{"compound": "Sc2ZnB6", "space_group": "Pmma", "method": "r2SCAN", "atomic volume [Å³/atom]": 9.6}
{"compound": "pyrochlore FeF3", "experiment": "volume = 17.20 Å³/atom (diffraction)", "method": "r2SCAN+U", "atomic volume [Å³/atom]": 17.4}
{"compound": "orthorhombic ZnCl2", "experiment": "ZnCl2 (P21/c): volume = 25.10 Å³/atom (diffraction)", "method": "HSE06+D3", "atomic volume [Å³/atom]": 24.3}
{"compound": "NaSn2As2", "space_group": "R-3m", "experiment": "volume = 25.55 Å³/atom (diffraction)", "method": "vdW-DF3-opt2", "atomic volume [Å³/atom]": 26.0}
{"compound": "Ba4P6N12S", "space_group": "I-43m", "method": "r2SCAN+rVV10", "atomic volume [Å³/atom]": 15.8}
{"compound": "BePO2N", "space_group": "Cc", "method": "r2SCAN", "atomic volume [Å³/atom]": 9.7}
{"compound": "Pd4Au5", "space_group": "C2/m", "method": "r2SCAN", "atomic volume [Å³/atom]": 16.3}
{"compound": "Pd9S8", "space_group": "Fm-3m", "method": "LDA", "atomic volume [Å³/atom]": 17.6}
{"compound": "Co2Be2B", "space_group": "P-3m1", "method": "PBEsol", "atomic volume [Å³/atom]": 9.1}
{"compound": "SrPbCu4O4", "space_group": "P-1", "method": "r2SCAN+U", "atomic volume [Å³/atom]": 15.1}
{"compound": "Rb2Ge2O3", "space_group": "R-3m", "method": "r2SCAN+rVV10", "atomic volume [Å³/atom]": 20.0}
{"compound": "CoAsS", "space_group": "Pca21", "experiment": "volume = 14.49 Å³/atom (diffraction)", "method": "r2SCAN+rVV10", "atomic volume [Å³/atom]": 14.2}
{"compound": "Cd2HfNbO6", "space_group": "R-3", "method": "HSE06", "atomic volume [Å³/atom]": 15.8}
{"compound": "LiHoMgWN4", "space_group": "I-4", "method": "r2SCAN", "atomic volume [Å³/atom]": 13.7}
{"compound": "ThPa2Te3", "space_group": "Cmcm", "method": "vdW-DF-cx", "atomic volume [Å³/atom]": 27.2}
{"compound": "MgHgS2", "space_group": "P-4m2", "method": "HSE06", "atomic volume [Å³/atom]": 24.2}
{"compound": "Ba12CoHf10NbO36", "space_group": "R3m", "system": "non-spin-polarized", "method": "r2SCAN+rVV10", "atomic volume [Å³/atom]": 14.4}
{"compound": "ordered MgSe0.5S0.5", "space_group": "R-3m", "method": "r2SCAN+rVV10", "atomic volume [Å³/atom]": 18.9}
{"compound": "HfZr2O3", "space_group": "P-62m", "method": "r2SCAN", "atomic volume [Å³/atom]": 12.7}
{"compound": "LaRh3O6", "space_group": "Pnma", "method": "r2SCAN", "atomic volume [Å³/atom]": 11.8}
{"compound": "Nb3B4Se", "space_group": "P-6m2", "method": "r2SCAN", "atomic volume [Å³/atom]": 11.2}
{"compound": "NH4AlGeO4", "space_group": "Cc", "method": "r2SCAN", "atomic volume [Å³/atom]": 10.0}
{"compound": "Ca4ZnAl2Si3Te2", "space_group": "R3m", "method": "HSE06", "atomic volume [Å³/atom]": 24.7}
{"compound": "ZnGa2GeO6", "space_group": "R3", "method": "r2SCAN", "atomic volume [Å³/atom]": 9.6}